Simulation summary

K2AgGaCl6 (Fm-3m, cubic) was studied in PET-OMAD-S (machine-learned potential), where its volume equals 24.9 Å³ per atom.
Within LDA, zincblende CdTe is found to have a volume of 32.6 Å³ per atom. Experimentally, CdTe (F-43m) has a volume of 34.01 Å³/atom (diffraction).